DFT results

At the r2SCAN level, Sc₂TiB₄H₂ in R3̄m, No. 166 shows a resistivity at 300 K of 17.7 μΩ cm.
According to r2SCAN, TaNbC in P3m1, No. 156 has a resistivity at 300 K of 18.8 μΩ cm.
According to PBEsol, BaCo2Al9 in P6/mmm has a resistivity at 300 K of 15.6 μΩ cm. In the lab, it shows a resistivity of 16 μΩ cm (hexagonal BaFe2Al9 type, single crystal, along c, 300 K, four-probe resistance).
According to PBEsol, CaRhHgH in P6̄m2, No. 187 has a resistivity at 300 K of 11.9 μΩ cm.
At the PBEsol level, CsAuZn in P4/nmm, No. 129 shows a resistivity at 300 K of 36.2 μΩ cm.
According to r2SCAN, antiperovskite La₃SnN has a resistivity at 300 K of 44.2 μΩ cm.
According to PBEsol, ThGeS in I4/mmm, No. 139 has a resistivity at 300 K of 19.8 μΩ cm.
At the r2SCAN level, Sc₃TcAg₂ in P4/mmm, No. 123 shows a resistivity at 300 K of 20.5 μΩ cm.
At the PBEsol level, Ti₃GaB₂ in R3m, No. 160 shows a resistivity at 300 K of 58.9 μΩ cm.
At the r2SCAN level, ThCr2Si2-type LaPd₂As₂ shows a resistivity at 300 K of 41.4 μΩ cm.
According to r2SCAN, RbRhP in P4/nmm, No. 129 has a resistivity at 300 K of 23.8 μΩ cm.
According to r2SCAN, Li₃PdH₃ in P4/nmm, No. 129 has a resistivity at 300 K of 15.2 μΩ cm.
According to PBEsol, CsAuCd4As2 in R-3m has a resistivity at 300 K of 15.9 μΩ cm.
At the PBEsol level, TiNbGaC in P6₃mc, No. 186 shows a resistivity at 300 K of 21.4 μΩ cm.
At the PBEsol level, LiCa₂Pd₃ in R3̄m, No. 166 shows a resistivity at 300 K of 11.2 μΩ cm.
At the PBEsol level, Pd₃Hg₂O₂ in R3̄m, No. 166 shows a resistivity at 300 K of 19.9 μΩ cm.
According to PBEsol, Hf2Ga in I4/mcm has a resistivity at 300 K of 32.8 μΩ cm.
At the r2SCAN level, RaNi2Ge in P63/mmc shows a resistivity at 300 K of 23.9 μΩ cm.
At the PBEsol level, NiAs-type scandium monotelluride in P6₃/mmc, No. 194 shows a resistivity at 300 K of 46.5 μΩ cm.
At the PBEsol level, ordered Mg₀.₅Hg₀.₂₅Cd₀.₂₅ in Pmm2, No. 25 shows a resistivity at 300 K of 7.0 μΩ cm.
According to PBEsol, Ni₃CdInS₂ in R3̄m, No. 166 has a resistivity at 300 K of 21.9 μΩ cm.
At the r2SCAN level, rock salt indium arsenide shows a resistivity at 300 K of 34.7 μΩ cm.
At the r2SCAN level, RbIn₄ in I4/mmm, No. 139 shows a resistivity at 300 K of 23.1 μΩ cm.
At the PBEsol level, NiAs-type platinum monobismuthide shows a resistivity at 300 K of 11.1 μΩ cm.